{"compound": "YN", "space_group": "P63/mmc", "expt.": "YN (fcc, Fm-3m): formation enthalpy -71.5 kcal/mol (298 K)", "method": "DFT-LDA", "formation energy [eV per atom]": -2.0}
{"compound": "TiSiO4", "space_group": "Cmmm, no. 65", "system": "at a pressure of 5 GPa", "method": "DFT (PBEsol)", "calculated Eg [eV]": 1.1}
{"compound": "La2MgZnN", "space_group": "P4/mmm", "system": "at 3 GPa", "method": "r2SCAN meta-GGA", "frequency of the lowest Γ-point optical mode (negative values denote imaginary frequencies) [cm^-1]": -26.87}
{"compound": "Hf2Mn3Ga", "space_group": "R-3m", "system": "-0.5% biaxial strain in the (0001) plane", "method": "HSE06 hybrid DFT", "density of electronic states g(E) within roughly 0.2 eV on either side of the Fermi level [states/eV per atom]": 0.457, "energy difference ΔE with respect to the unstrained lattice [meV per atom]": 0.914, "avg. in-plane stress (+ = tension) [GPa]": -2.039}
{"compound": "CsRb2MgCl5", "space_group": "Immm", "method": "r2SCAN meta-GGA", "remark": "without LO-TO splitting", "ω_max(Γ) [cm^-1]": 281}
{"compound": "CoSi", "space_group": "Pnma", "system": "+0.5% uniaxial strain along [010]", "method": "DFT-LDA", "density of electronic states g(E) within roughly 0.2 eV on either side of the Fermi level [states/eV per atom]": 0.568, "energy difference ΔE with respect to the unstrained lattice [meV per atom]": 0.092, "uniaxial stress σ (positive in tension) [GPa]": 0.608}
{"compound": "Cu2InGaTe4", "space_group": "I-4, no. 82", "method": "PET-OMAD-S+D3(BJ) (machine-learned potential)", "formation energy [eV per atom]": -0.1}
{"compound": "Sn3Si11", "space_group": "I-4m2", "method": "HSE06 hybrid DFT", "calculated Eg [eV]": 0.5}
{"compound": "La2NbAsO8", "space_group": "I-4m2", "system": "+1% biaxial strain in the (100) plane", "method": "BEEF-vdW", "energy difference ΔE with respect to the unstrained lattice [meV per atom]": 2.125, "avg. in-plane stress (+ = tension) [GPa]": 2.281}
{"compound": "BaPd2Ag4", "space_group": "I4/mmm, no. 139", "method": "PET-OMAD-S (machine-learned potential)", "remark": "without LO-TO splitting", "ω_max(Γ) [cm^-1]": 192}
{"compound": "AlNbO4", "space_group": "F-43m, no. 216", "method": "vdW-DF3-opt1", "incompressibility [GPa]": 96}
{"compound": "La2O3", "space_group": "R-3c", "expt.": "La2O3 (Ia-3): volume 18.62 Å³/atom (diffraction)", "method": "rMS-RPBEl", "mean atomic volume [Å³/atom]": 18}
{"compound": "ZrNbAlGa3", "space_group": "R3m, no. 160", "method": "SCAN+rVV10", "mean atomic volume [Å³/atom]": 16}
{"compound": "SrIn4", "space_group": "I4/mmm, no. 139", "method": "DFT (PBEsol)", "mean atomic volume [Å³/atom]": 28}
{"compound": "scheelite-type YVO4", "space_group": "I4_1/a, no. 88", "system": "(100) plane strained biaxially by -1%", "expt.": "unstrained YVO4 (I41/amd): volume 13.28 Å³/atom (diffraction)", "method": "r2SCAN meta-GGA", "mean atomic volume [Å³/atom]": 12}
{"compound": "Cs3Au2Br", "space_group": "Immm, no. 71", "system": "at a pressure of 4 GPa", "method": "LAK", "calculated Eg [eV]": 1.9}
{"compound": "As2S2Te", "space_group": "R3m, no. 160", "method": "DFT-LDA", "mean atomic volume [Å³/atom]": 21}
{"compound": "MgSnO3", "space_group": "R32, no. 155", "method": "DFT (PBEsol)", "arithmetic mean of the Voigt and Reuss shear moduli [GPa]": 80.34, "E_Hill [GPa]": 206.2, "elastic stiffness coefficient c11 [GPa]": 275.7, "elastic stiffness coefficient c12 [GPa]": 117.7, "elastic stiffness coefficient c13 [GPa]": 95.63}
{"compound": "CdI2-type SiS2", "space_group": "P-3m1", "system": "+1.5% uniaxial strain along [11-20]", "method": "r2SCAN+D3(BJ)", "frequency of the lowest Γ-point optical mode (negative values denote imaginary frequencies) [cm^-1]": 237.9}
{"compound": "TaW5", "space_group": "Cmmm, no. 65", "method": "r2SCAN meta-GGA", "density of electronic states g(E) within roughly 0.2 eV on either side of the Fermi level [states/eV per atom]": 0.333, "arithmetic mean of the Voigt and Reuss shear moduli [GPa]": 139.6, "E_Hill [GPa]": 362.6, "Hill-averaged Poisson ratio": 0.299, "longitudinal sound velocity vl (polycrystalline) [km/s]": 5.084, "speed of sound (shear waves, polycrystal) [km/s]": 2.724}
{"compound": "BaCuSi", "space_group": "P63/mmc", "method": "HSE06 hybrid DFT", "formation energy [eV per atom]": -0.3}
{"compound": "ScTiV2P2", "space_group": "I4mm, no. 107", "method": "r2SCAN meta-GGA", "remark": "without LO-TO splitting", "ω_max(Γ) [cm^-1]": 399}
{"compound": "Rb4AuBr3", "space_group": "Cmmm, no. 65", "method": "r2SCAN+D4", "frequency of the highest optical mode at Γ in the computed cell [cm^-1]": 93.74}
{"compound": "SrMg2H6", "space_group": "P4/mmm, no. 123", "system": "at a pressure of 16 GPa", "method": "DFT (PBEsol)", "calculated Eg [eV]": 2.2}
{"compound": "Ag2CdGeSe2Te2", "space_group": "C2, no. 5", "system": "[010] axis strained uniaxially by +0.5%", "method": "M06-SX", "calculated Eg [eV]": 0.9}
{"compound": "W2TiMoSi4", "space_group": "Pm, no. 6", "method": "SG4", "density of electronic states g(E) within roughly 0.2 eV on either side of the Fermi level [states/eV per atom]": 0.518}
{"compound": "CaIr2As2", "space_group": "I4/mmm, no. 139", "system": "at the lattice parameters of SrIr2As2", "method": "MS2", "calculated Eg [eV]": 0.0}
{"compound": "SrCaCdAsSb", "space_group": "Cmc2_1, no. 36", "system": "[100] axis strained uniaxially by +2%", "method": "r2SCAN meta-GGA", "remark": "without LO-TO splitting", "ω_max(Γ) [cm^-1]": 216}
{"compound": "YNiSiN", "space_group": "P4/nmm, no. 129", "system": "at the lattice parameters of LaNiSiN", "method": "r2SCAN meta-GGA", "average nearest-neighbor distance [Å]": 2.058, "mean distance between the yttrium site and the 5 closest atoms [Å]": 2.638}
{"compound": "CdBeZn2S4", "space_group": "R3m, no. 160", "method": "DFT (PBEsol)", "incompressibility [GPa]": 75}
{"compound": "SrPt2Zn3", "space_group": "P6/mmm", "system": "+3.38% shear strain between [11-20] and [1-100]", "method": "r2SCAN+SOC", "density of electronic states g(E) within roughly 0.2 eV on either side of the Fermi level [states/eV per atom]": 0.340, "energy difference ΔE with respect to the unstrained lattice [meV per atom]": 2.733, "shearing stress [GPa]": 1.392}
{"compound": "GeSi5C6", "space_group": "P3m1, no. 156", "method": "G0W0+BSE", "589 nm refractive index with excitonic contributions included": 2.622}